First-principles data

marcasite-type FeSe₂ (Pnnm), uniaxially strained by -1.2% along [010] | DFT (LDA) (remark: doubtful) | V/N: 15.6 A^3/atom [lab value: unstrained FeSe2 (Pnnm): volume = 16.58 Å³/atom (diffraction)]
Li2SbNbO6 (Amm2) | AM05 | V/N: 14.7 A^3/atom
orthorhombic Cu3 O5 Sr2 (Immm), -1% biaxial strain parallel to (100) | PET-OMAD-S (machine-learned potential) | V/N: 12.0 A^3/atom
rock salt HgS (Fm3̄m), pressure: 6 GPa | DFT-PBEsol | V/N: 19.2 A^3/atom [lab value: HgS (F-43m) at ambient pressure: volume = 25.05 Å³/atom (diffraction)]
Cu | rev-vdW-DF2 | V/N: 11.9 A^3/atom [lab value: volume = 11.79 Å³/atom (293 K, diffraction)]
In5GaN6 (P31m), +2% uniaxial strain along [1-100] | GFN1-xTB (tight binding) | V/N: 16.6 A^3/atom
antiferrodistortive SrTiO₃, uniaxially strained by +2% along [001] | PET-OMat-S (machine-learned potential) | V/N: 12.3 A^3/atom [lab value: unstrained SrTiO3 (I4/mcm): volume = 11.84 Å³/atom (diffraction)]
tetragonal Ge1 O2 (P4₁2₁2), pressure: 4 GPa | DFT-PBEsol | V/N: 12.6 A^3/atom [lab value: Ge1 O2 (P42/mnm) at ambient pressure: volume = 9.20 Å³/atom (diffraction)]
In10P8SbAs (Pm) | PET-MAD-S 1.6+D3(BJ) (machine-learned potential) | V/N: 26.4 A^3/atom
rhombohedral Ni1 Pt1 (R3̄m), -1% biaxial strain parallel to (0001) | DFT-PBE | V/N: 13.4 A^3/atom
monoclinic Cr1 Mo1 Sb4 (P2), -2% biaxial strain parallel to (010) | PET-OMat-S (machine-learned potential) | V/N: 22.8 A^3/atom
HfZrO4 (Pc), at 4.5 GPa | PET-OMAD-S (machine-learned potential) | V/N: 11.1 A^3/atom